PBE gives the (100) surface of MgHg4Te5 (I-4m2) (9.2 Å film) an IP of 5.09 eV.
PBE predicts that GeCSi3 (Cm, #8) has a computed band gap of 0.00 eV.
r2SCAN gives Mg4Zn2CdO7 (C2/m, #12) a hole eff. mass (directional harmonic avg.) of 1.244 m_0 and an enthalpy of mixing ΔH_mix from the C2/m end members Mg4Zn3O7 and Mg4Cd3O7 of 20.41 meV atom⁻¹.
r2SCAN predicts that the (0001) surface plane of corundum-type rhodium(III) oxide (d_slab = 9.2 Å) (remark: doubtful: it includes the strain energy of another functional's geometry) has a specific surface energy of 1.60 J/m².
PET-MAD-S 1.6 (machine-learned potential) gives zinc-blende cadmium selenide (F-43m, #216) a V/N of 28.9 Å^3/atom. When CdSe (P63mc) is measured, the volume is 28.05 Å³/atom (diffraction).
MACE-MPA-0+D3(BJ) (machine-learned potential) gives BiSb3Se3Te3 (Cm, #8) a formation energy per atom of -0.25 eV/atom.
r2SCAN gives the (11-20) surface plane of Ba2PCl (R-3m, #166) (d_slab = 9.2 Å) a mean nearest-neighbour (NN) spacing of 3.075 Å, a vertical distance between the film's topmost and bottommost nuclei of 6.740 Å and a min. internuclear distance of 3.044 Å.
PET-OMat-S (machine-learned potential) predicts that the (010) surface plane of Ga3P2As (Imm2, #44) (d_slab = 5.9 Å) has a specific surface energy of 0.76 J/m².